Simulation summary

HSE predicts that monoclinic SbAsO₃ in Cc has a calculated direct band gap of 4.83 eV.
HSE gives Lu2(CN2)3 in R32 a calculated direct band gap of 5.00 eV.
HSE predicts that orthorhombic cesium silver bromide CsAgBr₂ in Cmcm has a calculated direct band gap of 3.78 eV.
HSE predicts that beta-strontium cyanamide in R3̄m has a calculated direct band gap of 5.43 eV.
HSE predicts that rhombohedral sodium mercury antimonide Na₄HgSb₂ in R3̄m has a calculated direct band gap of 1.48 eV.
GGA-PBE predicts that orthorhombic cesium platinum gold telluride CsPt₂AuTe₄ in Cmmm has a calculated direct band gap of 0.32 eV.
HSE06+D3 gives triclinic LiC₅O₄N₂H₃·H₂O in P1 a calculated direct band gap of 4.27 eV, a crystal density of 1.75 g cm⁻³ and an energy relative to competing phases of 91 meV per atom.
HSE06+D3 predicts that rhombohedral Bi₃TeBr₇ in R3m has a calculated direct band gap of 2.77 eV, a crystal density of 5.83 g cm⁻³ and an energy relative to competing phases of 19 meV per atom.
HSE predicts that TaReO6 in R3 has a calculated direct band gap of 2.73 eV.
HSE predicts that TlHS in I4/m has a calculated direct band gap of 1.43 eV, a crystal density of 5.80 g cm⁻³ and an energy relative to competing phases of 28 meV per atom.
HSE gives α-lithium aluminum oxide a calculated direct band gap of 8.64 eV.
HSE predicts that tetragonal mercury scandium iodide HgScI₅ in I4̄ has a calculated direct band gap of 2.46 eV.
r²SCAN+rVV10 predicts that orthorhombic cesium copper sulfide CsCuS in Cmcm has a calculated direct band gap of 1.98 eV.
HSE predicts that hexagonal lithium magnesium antimonide LiMgSb in P6₃mc has a calculated direct band gap of 2.05 eV, a crystal density of 3.49 g cm⁻³ and an energy relative to competing phases of 73 meV per atom.
r²SCAN+rVV10 gives cubic rubidium telluride a calculated direct band gap of 2.44 eV.
HSE predicts that chalcopyrite lithium indium telluride in I4̄2d has a calculated direct band gap of 2.26 eV. Experiment gives it a band gap of 1.46 eV (chalcopyrite).
HSE predicts that rhombohedral magnesium metastannate (MgSnO₃) in R3c has a calculated direct band gap of 4.26 eV.
HSE gives tetragonal potassium niobium nickel arsenide KNbNiAs₂ in I4̄m2 a calculated direct band gap of 0.72 eV.
HSE gives OsSbP in Pmn21 a calculated direct band gap of 1.63 eV.
HSE gives 3R-YCuO₂ a calculated direct band gap of 4.02 eV.
HSE gives rhombohedral rubidium tantalum niobium oxide Rb₂TaNbO₆ in R3m a calculated direct band gap of 3.91 eV.
HSE gives triclinic HgPSeS₂ in P1̄ a calculated direct band gap of 2.33 eV.
HSE gives delafossite copper scandium oxide in R3̄m a calculated direct band gap of 3.65 eV. Measurements on it find an optical gap of 3.88 eV (3-layer polytype, powder, UV-vis absorption spectra).
HSE gives α-TeO2 in P41212 a calculated direct band gap of 4.25 eV and a calculated Eg (with SOC) of 4.09 eV. Experiment gives it a smallest direct gap of 3.79 eV (alpha-TeO2 (paratellurite), powder, diffuse reflectance spectroscopy) and an optical gap of 3.75 eV (α).
HSE06+D3 predicts that Cd(NH3)I in C2/m has a calculated direct band gap of 3.15 eV, a crystal density of 3.52 g cm⁻³ and an energy relative to competing phases of 68 meV per atom.
HSE predicts that thortveitite-type magnesium pyroarsenate has a calculated direct band gap of 5.52 eV.
HSE predicts that cubic thallium(I) hexafluorosilicate (Tl₂SiF₆) in Fm3̄m has a calculated direct band gap of 6.05 eV and a calculated Eg (with SOC) of 5.82 eV.
HSE gives defect stannite HgIn₂Te₄ a calculated direct band gap of 1.20 eV. In experiments on it, the band gap is 0.9 eV (defect stannite, single crystal, 300 K, direct, E perpendicular to c, electroreflectance).
HSE gives orthorhombic potassium titanium niobium oxide KTi₃NbO₉ in Pmn2₁ a calculated direct band gap of 4.37 eV.
HSE predicts that CsTa2O5F in Imma has a calculated direct band gap of 4.60 eV.
HSE predicts that BiFeO4 in Cmmm has a calculated direct band gap of 1.47 eV.
HSE gives rhombohedral ScSiTe₃ in R3̄ a calculated direct band gap of 1.76 eV.